Calculated properties

According to DFT (LDA), Mg1 N4 Ti1 Zn1 Zr1 (P2/m) has a V/N of 10.3 Å3/atom.
According to SevenNet-l3i5+D3(BJ) (machine-learned potential), Ta2S5 (C2/c) has a V/N of 20.2 Å3/atom.
At the Stillinger-Weber (force field) level, ordered Cd0.25Zn0.75S (Amm2) ((001) biaxial strain, ε = -1.6%) shows a V/N of 20.8 Å3/atom.
According to HISS, Ag1 Cu1 Sb1 (F-43m) has a V/N of 19.6 Å3/atom.
At the r2SCAN+rVV10 level, VF4 (P21/c) shows a V/N of 12.0 Å3/atom. Experiment gives it a volume of 12.83 Å³/atom (diffraction).
At the r2SCAN+SOC level, Ag1 Br6 Ge1 Tl1 (P312) shows a V/N of 33.1 Å3/atom.
According to EAM (force field), Ag1 Mo4 (I4/m) has a V/N of 16.2 Å3/atom.
At the DFT (r2SCAN) level, K4HClBr2 (P2/m) (+1.5% biaxial strain in the (001) plane) shows a V/N of 32.5 Å3/atom.
At the DFT (PBEsol) level, CsLaPbF6 (P3) shows a V/N of 16.8 Å3/atom.
According to DFT (PBEsol), Al1 Ni2 Pd1 (P4/mmm) (-0.5% [001] uniaxial strain) has a V/N of 12.1 Å3/atom.
At the AM05 level, Al1 As1 B2 P2 (I-4m2) ((001) biaxial strain, ε = +1%) shows a V/N of 15.2 Å3/atom.
According to PET-OMAD-S (machine-learned potential), Al2 As2 Ga1 In1 Sb2 (Pm) ((010) biaxial strain, ε = +1.5%) has a V/N of 27.6 Å3/atom.
At the DFT (PBEsol) level, As3 B3 Ga1 P1 (Cm) shows a V/N of 15.0 Å3/atom.
At the PET-OMat-S (machine-learned potential) level, Ca2 Co4 Ge4 Lu1 Y1 (C2/m) shows a V/N of 18.6 Å3/atom.
According to DFT (LDA), H2 Lu2 Se1 Te1 (P-6m2) (periodic 1/1 multilayer) has a V/N of 15.7 Å3/atom.
According to PET-OMAD-S (machine-learned potential), Ba1 Cu1 (P6_3/mmc) has a V/N of 33.9 Å3/atom.
At the HISS level, Cu4 Si1 (I4/m) (+0.75% [001] uniaxial strain) shows a V/N of 11.9 Å3/atom.
At the r2SCAN+D3(BJ)+SOC level, HgCd3O4 (Pmmm) (+3% uniaxial strain along [010]) shows a V/N of 13.3 Å3/atom.
According to DFT (r2SCAN), β-aluminum titanate (Cmcm) (-1% [001] uniaxial strain) has a V/N of 10.1 Å3/atom.
At the DFT (PBEsol) level, Al1 Eu1 Sr2 (P4mm) shows a V/N of 37.3 Å3/atom.
At the DFT (PBEsol) level, AgYSSe (R3m) shows a V/N of 21.6 Å3/atom.
According to DFT (r2SCAN), Au1 Cl1 I1 K1 (R3m) has a V/N of 44.8 Å3/atom.
At the BEEF-vdW level, Cs1 F6 Ge1 Li1 (P312) shows a V/N of 17.8 Å3/atom.
At the DFT (r2SCAN) level, RuNiCuAl3 (Amm2) shows a V/N of 13.0 Å3/atom.